{"compound": "ordered Hf0.75Zr0.25Mn2", "space_group": "#156", "method": "PET-OMat-S (machine-learned potential)", "volume [Å^3/atom]": 14}
{"compound": "AlB3Sb2As2", "space_group": "Pm", "method": "MACE-MPA-0 (machine-learned potential)", "volume [Å^3/atom]": 19}
{"compound": "AgCo", "space_group": "#166", "method": "EAM (force field)", "volume [Å^3/atom]": 14}
{"compound": "cubic perovskite TaSrO3", "space_group": "#221", "method": "revPBE", "volume [Å^3/atom]": 14}
{"compound": "In2AlGa5O12", "space_group": "P1", "method": "MACE-MPA-0+D3(BJ) (machine-learned potential)", "volume [Å^3/atom]": 11}
{"compound": "NiCoFe", "space_group": "#44", "method": "DFT (PBE)", "volume [Å^3/atom]": 11}
{"compound": "GeBi2Te4", "space_group": "#160", "method": "rev-vdW-DF2", "volume [Å^3/atom]": 33, "measured": "GeBi2Te4 (R-3m): volume = 29.61 Å³/atom (diffraction)"}
{"compound": "GeSi3", "space_group": "Imm2", "method": "rev-vdW-DF2", "volume [Å^3/atom]": 21}